First-principles data

compound	space group	case	functional	atomic volume [A^3/atom]	measured
B2 ruthenium aluminide	-	-	PBEsol	13.2	volume = 13.39 Å³/atom (diffraction)
HfBeSi	P63/mmc	-	PET-OMAD-S (machine-learned potential)	13.8	-
zircon-type YAsO4	I41/amd	-	PBE	13.5	volume = 12.40 Å³/atom (diffraction)
Al2PSb	P3m1	-3% biaxial strain in the (0001) plane	PET-OMat-S (machine-learned potential)	24.2	-
GaBAs2	P-4m2	uniaxial strain ∥ [110]: -2.4%	PET-MAD-S 1.6 (machine-learned potential)	17.7	-
AuScGe	P63mc	-	r2SCAN	18.6	volume = 18.34 Å³/atom (diffraction)
CuAl2-type In2Ag	-	-0.5% (001) biaxial strain	PET-MAD-S 1.6 (machine-learned potential)	22.4	unstrained In2Ag (I4/mcm): volume = 22.17 Å³/atom (diffraction)
shandite-type Sn2Ni3S2	R-3m	uniaxial strain ∥ [0001]: -2.4%	LDA	15.2	unstrained Sn2Ni3S2 (R-3m): volume = 16.19 Å³/atom (diffraction)
diyttrium carbide	R-3m	uniaxial strain ∥ [0001]: -3%	PET-OMat-S (machine-learned potential)	22.4	unstrained Y2C (R-3m): volume = 22.71 Å³/atom (diffraction)
fluorite-type niobium dihydride	-	-	PBEsol	7.7	volume = 7.92 Å³/atom (diffraction)
CoSn	Pm-3m	-	PBEsol	15.0	-
NaCl-type barium sulfide	-	+1.5% (111) biaxial strain	PBE	33.7	unstrained BaS (Fm-3m): volume = 32.58 Å³/atom (diffraction)
GaBPSb	P3m1	at 3 GPa	r2SCAN	18.7	-
La3Ca	Pm-3m	-	PET-OMAD-S (machine-learned potential)	35.8	-
boron nitride	Fmm2	+1.5% (010) biaxial strain	rev-vdW-DF2	9.3	unstrained BN (F-43m): volume = 5.91 Å³/atom (diffraction)
molybdenum	-	-	PBE	15.8	volume = 15.57 Å³/atom (diffraction)